DFT results

Ba2 O6 Sn1 Ta1 in P4/mmm, #123, ε_[110] = +1.5%, uniaxial by r2SCAN meta-GGA -> lattice parameter along the a axis 4.173 angstrom, unit-cell parameter c 8.390 angstrom, D_calc 7.619 g/cm^3, mean nearest-neighbour distance 2.215 angstrom, d_min(Sn–first shell) 2.087 angstrom, longest Sn bond length in the first coordination shell 2.242 angstrom
O3 Sr1 Zr1 in C2/m, #12 by r2SCAN meta-GGA -> lattice parameter along the a axis 11.80 angstrom, b lattice parameter 3.872 angstrom, unit-cell parameter c 6.754 angstrom, D_calc 4.912 g/cm^3, mean nearest-neighbour distance 2.108 angstrom, conventional-cell β 96.30 deg; vs experiment: O3 Sr1 Zr1 (Pnma): density = 5.48 g/cm³
α-NSe, at p = 1 GPa by r2SCAN+D3(BJ) -> lattice parameter along the a axis 9.472 angstrom, b lattice parameter 9.533 angstrom, unit-cell parameter c 6.305 angstrom, D_calc 4.481 g/cm^3, mean nearest-neighbour distance 1.786 angstrom, d_min(N–first shell) 1.784 angstrom; vs experiment: NSe (monoclinic, C2/c) at ambient pressure: density = 4.2 g/cm³; NSe (C2/c): a = 9.65, b = 9.73, c = 6.47 Å (on the paper's own axes)
Cd1 Mg1 S2 in R3m, #160 by r2SCAN meta-GGA -> lattice parameter along the a axis 4.080 angstrom, unit-cell parameter c 19.96 angstrom, D_calc 3.476 g/cm^3, mean nearest-neighbour distance 2.471 angstrom, d_min(S–first shell) 2.442 angstrom, longest S bond length in the first coordination shell 2.546 angstrom
Pt5Au in P4/mmm, at 10 GPa by r2SCAN meta-GGA -> lattice parameter along the a axis 2.777 angstrom, unit-cell parameter c 11.73 angstrom, D_calc 21.52 g/cm^3, mean nearest-neighbour distance 2.748 angstrom, d_min(Pt–first shell) 2.739 angstrom, longest Pt bond length in the first coordination shell 2.827 angstrom
Ga1 In4 Sb5 in Imm2, #44, (001)-plane biaxial strain: -2.4% by r2SCAN meta-GGA -> lattice parameter along the a axis 4.475 angstrom, b lattice parameter 22.34 angstrom, unit-cell parameter c 6.612 angstrom, D_calc 5.717 g/cm^3, mean nearest-neighbour distance 2.745 angstrom, d_min(Sb–first shell) 2.645 angstrom
rock-salt LaO in Fm-3m, #225 by r2SCAN meta-GGA -> lattice parameter along the a axis 5.149 angstrom, D_calc 7.538 g/cm^3, mean nearest-neighbour distance 2.574 angstrom, d_min(O–first shell) 2.574 angstrom, longest O bond length in the first coordination shell 2.574 angstrom; vs experiment: a = 5.144 Å (powder)
Ba2 Hf1 O6 Zr1 in P4/mmm, #123, (001)-plane biaxial strain: -1.6% by r2SCAN meta-GGA -> lattice parameter along the a axis 5.824 angstrom, unit-cell parameter c 4.221 angstrom, D_calc 7.427 g/cm^3, mean nearest-neighbour distance 2.235 angstrom, d_min(Zr–first shell) 2.071 angstrom, longest Zr bond length in the first coordination shell 2.111 angstrom